Computed values

Calculations on rhombohedral titanium gallium nitride Ti2GaN (R3m) with LDA yield a density of states within about 0.2 eV of the Fermi level of 0.479 states/eV per atom and a mean Fermi velocity of 3.201 10⁵ m/s. Calculations on tetragonal Sc2Zr2FeRuCo2 (I4mm) with GGA-PBEsol yield a bulk modulus of 154 GPa. With HSE, we obtain for PdNi2Cd3 (P4/mmm) a volume of 15.6 Å³ per atom. With PBEsol on HSE06 bands + spin-orbit coupling, we obtain for YAlN2 (P3m1) (-1.5% uniaxial strain along [1-100]) an electron mobility at 300 K (mean over directions) of 381.6 cm²/(V s), an electron mobility at 300 K (along the stress) of 413.1 cm²/(V s), an electron mobility at 300 K (across the stress, on average) of 365.9 cm²/(V s), a hole mobility at 300 K (mean over directions) of 13.72 cm²/(V s), a hole mobility at 300 K (along the stress) of 16.86 cm²/(V s) and a hole mobility at 300 K (across the stress, on average) of 12.14 cm²/(V s). With r²SCAN, we obtain for cubic Mn2FePb intermetallic (F-43m) (remark: not the ground state) a density of states within about 0.2 eV of the Fermi level of 1.088 states/eV per atom, a mean Fermi velocity of 2.458 10⁵ m/s, a spin polarisation near the Fermi level of -72.24 % and a largest spin moment on one atom of 3.930 μB. With MACE-MPA-0 (machine-learned potential), we obtain for B20 RhGe (P2_13) a volume of 15.0 Å³ per atom. In experiments on RhGe (Pnma), the volume is 15.01 Å³/atom (diffraction). Calculations on orthorhombic KSrPdAg intermetallic (Amm2) with GGA-PBEsol yield a density of states within about 0.2 eV of the Fermi level of 0.322 states/eV per atom, a mean Fermi velocity of 3.894 10⁵ m/s, a shear modulus (Hill average) of 12.45 GPa, a Young's modulus (Hill average) of 31.93 GPa, a Drude plasma energy (mean over directions) of 2.501 eV and a resistivity times mean free path, ρλ (mean over directions) of 40.90 10⁻¹⁶ Ω m². With HSE, we obtain for monoclinic Be2Si2BiSb3 (C2) (remark: doubtful: it includes the strain energy of another functional's geometry) an energy of formation of 0.08 eV per atom. With r²SCAN, we obtain for Cs4BeSb2 (R-3m) (remark: without LO-TO splitting) a top optical phonon of 707 cm⁻¹. With PET-OMat-S (machine-learned potential), we obtain for trigonal calcium indium vanadium fluoride CaInVF6 (P312) (remark: without LO-TO splitting) a top optical phonon of 474 cm⁻¹. Calculations on orthorhombic YCoAl2 intermetallic (Cmcm) with GGA-PBEsol yield a lowest optical phonon at the zone centre (negative if imaginary) of 119.7 cm⁻¹. Calculations on tetragonal strontium cadmium sulfide Sr4CdS5 (I4/mmm) with HSE yield a volume of 26.1 Å³ per atom. With WC, we obtain for monoclinic Si2C3 (C2/m) a calculated band gap of 0.80 eV. Calculations on EuIrGe2 (R-3m) with optB86b-vdW+U yield a net moment of 1.74 μB per atom. Calculations on monoclinic IrAgCu3 intermetallic (Cm) (+2.4% (001) biaxial strain) with GGA-PBEsol yield a volume of 13.5 Å³ per atom. Calculations on TaF4 (I4/mmm) with HSE06+D3(BJ) yield a density of states within about 0.2 eV of the Fermi level of 0.244 states/eV per atom. With HISS, we obtain for orthorhombic Pt5Tl intermetallic (Cmmm) a volume of 16.0 Å³ per atom. With GGA-PBEsol, we obtain for BeMgSe2 (I-42d) a static permittivity of 8.1. Calculations on monoclinic copper cadmium aluminum sulfide CuCdAlS3 (Cm) with DD-r²SCANH+SOC yield a calculated smallest direct gap of 2.271 eV. With OFR2, we obtain for IrCu8 (I4/mmm) a calculated band gap of 0.00 eV. Calculations on monoclinic lutetium yttrium tantalum oxide LuYTa2O8 (P2) with r²SCAN yield an energy of formation of -3.55 eV per atom. Calculations on Zn4Te3Se (P-43m) with LDA yield a volume of 25.9 Å³ per atom. Calculations on trigonal K3ClBr2 (P-3m1) (pressure: 1 GPa) with r²SCAN yield a static permittivity of 4.4. With r²SCAN, we obtain for tetragonal Ga5N4As (I-4m2) (remark: without LO-TO splitting) a top optical phonon of 633 cm⁻¹.